Calculated properties

formula & space group & case & functional & remark & volume [A^3/atom] & experiment \\
\hline
Na₂S₂ScSe₂Y & P2/m & - & DFT-r2SCAN & - & 23 & - \\
Hg2Zn3S5 & R3m & -1% uniaxial strain along [11-20] & DFT-r2SCAN & - & 22 & - \\
NbNi₂ & Cmcm & -0.8% (001) biaxial strain & DFT-HSE06 & doubtful & 13 & - \\
ordered Cd₀.₄Hg₀.₄Zn₀.₂Se & Cm & -1.5% (001) biaxial strain & DFT (LDA) & - & 26 & - \\
Y3AlC & Pm-3m & - & DFT (LDA) & - & 22 & - \\
Cu₂Si₂Sr & Fmmm & - & DFT (LDA) & - & 16 & Cu2Si2Sr (I4/mmm): volume 17.64 Å³/atom (diffraction) \\
rubidium germanide & P6̄2m & - & DFT-PBEsol & - & 45 & RbGe (P-43n): volume 35.92 Å³/atom (296 K, diffraction) \\
Y3ZnCu2 & P4/mmm & - & DFT-PBEsol & - & 21 & - \\
CrMo₂S₂Se₄ & P3m1 & -1% (0001) biaxial strain & rVV10 & not the ground state; doubtful & 20 & - \\
CaPd₂Zr₂ & I4/mmm & - & PET-OMAD-S (machine-learned potential) & - & 23 & - \\
ditantalum silicide & I4/mcm & +2.4% (110) biaxial strain & DFT-HSE06 & - & 16 & - \\
MgO & P42/mnm & -0.5% uniaxial strain along [110] & PET-OMAD-S (machine-learned potential) & - & 12 & unstrained MgO (Fm-3m): volume 9.35 Å³/atom (300 K, diffraction) \\
CaLiPb & I4/mmm & - & OFR2 & - & 26 & CaLiPb (P-6m2): volume 25.73 Å³/atom (293 K, diffraction) \\
zirconium germanate & Cmmm & - & N12 & - & 11 & ZrGeO4 (I41/a): volume 10.41 Å³/atom (diffraction) \\
Cu₄InY & F4̄3m & - & DFT-r2SCAN & - & 15 & - \\
NaCuHgSnS4 & I-4 & - & r²SCAN+SOC & - & 24 & - \\